[r²SCAN] Ca2Ni6As5 (I4/mmm): magnetization M = 0.0 μB/atom
[r2SCAN+U] cubic CaMg3Ti4O12 (Im-3): modulus of rigidity (G) = 128 GPa, Young modulus = 319 GPa
[r2SCAN+rVV10] Ca3HgO4 (Pmmn): formation energy per atom = -2.5 eV/atom
[r2SCAN's bands fitted to HSE06's (without spin-orbit coupling)] monoclinic Zn2Si2AsP3 (C2), temperature: 600, bands: hse06, carriers: holes, doping: 19: HSE06 energy gap Eg of the underlying band structure = 1.90 eV
[PBEsol] orthorhombic V3Cr2B6(1 3 1) slab (Cmmm), no spin: work function = 4.9 eV
[HSE06] zinc-blende AlN: volume = 10 Å³ per atom; vs measured: AlN (P63mc): volume = 10.43 Å³/atom (diffraction)
[r²SCAN] cubic Zn2Ge3O8 (P4_332): highest principal lattice thermal conductivity (LTC) at 300 K from an r2SCAN phonon BTE calculation = 10.97 W m⁻¹ K⁻¹, κL(isotopically pure)/κL(natural) − 1 (r2SCAN, 300 K) = 1.16 %
[r2SCAN+rVV10] tetragonal Ca4MnS5 (I-4) (remark: without LO-TO splitting): highest Γ-point phonon frequency = 285 cm-1
[r2SCAN+rVV10] tetragonal Ag3InGa2Se6(1 1 0) slab (I-4): surface energy per unit area = 0.5 J m-2
[r²SCAN] cubic W3Ni2N(3 1 0) slab (P4_132), no spin: surface energy per unit area = 2.8 J m-2
[r2SCAN+rVV10] calcite-type ZnCO3: K0 = 142 GPa; vs measured: bulk modulus = 124 GPa (compression equation of state)
[perturbation theory (r2SCAN)] Cu2InAlSe2S2 (C2): high-frequency dielectric constant used as input to AMSET = 7.7